Calculated properties

We ran r²SCAN+D3(BJ) on Cl substituting for S (site 3 of 4) in TaReS4 in P-1 (1 in 24) and found that its lattice parameter a is 6.450 Å, its unit cell dimension b is 6.575 Å, its length of lattice vector c is 6.591 Å, its ⟨d⟩ from the doped site to its 3 NNs is 2.571 Å and its relative change in mean atomic volume is 0.507 %.
We ran DFT (LDA) on the (100) surface of CaPdPtGe2 in P4/nmm (4.3 Å film) (remark: doubtful: it includes the strain energy of another functional's geometry) and found that its surface formation energy is 1.23 J/m^2.
We ran DFT-HSE06 on the (10-10) facet of MgSc4PtCu2 in R-3m, No. 166 (4.0 Å thick layer) and found that its DOS near EF (about ±0.2 eV) is 0.873 states/eV per atom.
When Au4Mg2SiGeS6Se2 in Cm, No. 8 is calculated with WC (remark: doubtful: it includes the strain energy of another functional's geometry), the formation energy referenced to the Cm phases of Au2MgSiS3Se and Au2MgGeS3Se is 0.453 meV per atom.
When V_O⁰ (next to 1 Sc and 1 Ti) in Ba3ScTi2O9 in P-3m1, No. 164 (30-site supercell) is calculated with PBEsol+U, the maximum site-projected spin moment is 0.000 μ_B.
We ran DFT-PBEsol on the (110) facet of CoAgCu4 in P4mm, No. 99 (7.3 Å thick layer) (remark: doubtful) and found that its spin polarization around the Fermi energy is -46.32 %.
We ran DFT-r2SCAN on Y_Ce in CeMnNi4 in F-43m, No. 216 (1/4 substitution) and found that its DOS near EF (about ±0.4 eV) is 0.803 states/eV per atom, its spin polarization around the Fermi energy is -48.48 %, its total spin magnetic moment of the cell is 20.44 μ_B and its maximum site-projected spin moment is 4.068 μ_B.
We ran DFT-r2SCAN on La3Y2ScTe6 in P-1, No. 2 and found that its DOS near EF (about ±0.4 eV) is 0.666 states/eV per atom.
When a neutral Nb-on-Ti antisite (next to 6 N) in Ti2Nb2CN3 in P4/mmm (32-atom cell) is calculated with mBEEF, the DOS near EF (about ±0.4 eV) is 0.431 states/eV per atom.
We ran SCAN on Sn_P (site 1 of 2) in alpha-phosphorus(V) nitride in C2/c, No. 15 (1/12 substitution) and found that its total spin magnetic moment of the cell is 0.999 μ_B and its maximum site-projected spin moment is 0.229 μ_B.
When Cr3N in P6_322, No. 182 is calculated with PET-OMat-S (machine-learned potential), the E_f is -0.29 eV atom⁻¹.
We ran DFT-r2SCAN on V_Sn⁰ (site 1 of 2) in Mg4GaSn3 in P4/mmm, No. 123 (32-site supercell) and found that its average nearest-neighbor outward relaxation at the defect site is -0.082 Å and its maximum host-atom displacement is 0.161 Å.
When Bi_P⁰ in Ti2PBi in P6_3/mmc, No. 194 (32-atom cell, μi = μi(pure element)) is calculated with DFT-HSE06 (remark: doubtful: it includes the strain energy of another functional's geometry), the energy of formation is 3.43 eV.
We ran DFT-r2SCAN on BaGa2Ge2 in P-3m1, No. 164 and found that its E_f is -0.40 eV atom⁻¹.
When La2GeS5 in Pbam, No. 55 is calculated with rVV10, the theoretical E_LUMO − E_HOMO is 0.000 eV.
When Re substituting for Mn in orthorhombic CsMnO4 in Pnma (1 in 4) is calculated with vdW-DF2, the theoretical widest gap in the density of states around EF is 2.363 eV and the theoretical E_LUMO − E_HOMO is 2.363 eV.
We ran DFT-PBEsol on a (0001) film of Ca3Mg4Y2 (about 10 Å thick (on the ordered crystal's own axes), with Sr for the outermost Ca) and found that its mean distance to the closest neighbouring atom is 3.295 Å, its vertical height h between the lowest and highest atoms is 9.288 Å and its shortest interatomic distance between a substituted site and the remainder of the film is 3.466 Å.
When AgAl2In3Se8 in P-4 is calculated with AK13, the theoretical VBM–CBM gap is 1.52 eV.
When S_N (site 2 of 2) in Ga7N2P2As3 in P1, No. 1 (1/4 substitution) is calculated with DFT-HSE06, the theoretical widest gap in the density of states around EF is 0.963 eV and the theoretical E_LUMO − E_HOMO is 0.000 eV.
We ran r²SCAN+rVV10 on KCuSe in P6_3/mmc, No. 194 and found that its volume per atom is 23.5 Å^3/atom. Experiment gives it a volume of 24.06 Å³/atom (diffraction).
We ran DFT-r2SCAN on MgSc2Au in P4/mmm and found that its lattice parameter a is 4.768 Å and its length of lattice vector c is 3.580 Å.
We ran PET-MAD-S 1.6 (machine-learned potential) on Ti2TaZn6 in P6/mmm, No. 191 and found that its E_f is -0.18 eV atom⁻¹.
When the (100) facet of Mg2CdZnSe4 in I-42m, No. 121 (11.8 Å thick layer) is calculated with DFT-r2SCAN, the valence band maximum below the vacuum level is 6.24 eV.
When Hf2Se3 in R-3 is calculated with DFT (LDA), the DOS near EF (about ±0.4 eV) is 0.439 states/eV per atom.
We ran DFT-PBEsol on VMoC in P3m1, No. 156 and found that its DOS near EF (about ±0.4 eV) is 0.483 states/eV per atom, its G_Hill is 155.4 GPa, its polycrystalline Young's modulus (Hill) is 389.1 GPa, its elastic constant C11 is 516.8 GPa, its elastic constant C12 is 120.2 GPa and its elastic constant C13 is 150.6 GPa.
We ran DFT-PBEsol on RbBeI3 in C2/m, No. 12 and found that its volume per atom is 37.7 Å^3/atom.
We ran DFT-r2SCAN on VSn in I4/mmm, No. 139 and found that its E_f is -0.03 eV atom⁻¹.
When the (10-11) facet of CoAs2O6 in P-31m, No. 162 (12.1 Å thick layer) is calculated with DFT-PBEsol (remark: not the ground state), the EA is 5.75 eV.
When a (10-10) surface slab of FeCo4Pt (thickness ≈ 10 Å, Mn substituted for the outermost Co) is calculated with DFT-PBEsol, the mean distance to the closest neighbouring atom is 2.387 Å, the vertical height h between the lowest and highest atoms is 9.345 Å and the shortest interatomic distance between a substituted site and the remainder of the film is 2.373 Å.
When Y_Ba in langasite-type Ba3Ga3Si2NbO14 (1/6 substitution) is calculated with DFT-r2SCAN, the lattice parameter a is 8.428 Å, the length of lattice vector c is 5.213 Å, the ⟨d⟩ from the doped site to its 8 NNs is 2.479 Å and the relative change in mean atomic volume is -2.897 %.
We ran DFT-r2SCAN on the (010) surface of Ba2AgCu in P21/m (4.6 Å film) and found that its mean distance to the closest neighbouring atom is 2.875 Å, its film thickness t from the outermost nuclear positions is 2.648 Å and its separation of the closest pair of atoms is 2.570 Å.
When the (11-20) facet of silver aluminum disulfide (AgAlS2) in R-3m, No. 166 (12.3 Å thick layer) is calculated with HSEsol, the theoretical VBM–CBM gap is 2.61 eV. In experiments on bulk AgAlS2 (I-42d), the band gap is 3.13 eV (single crystal, room-temperature gap).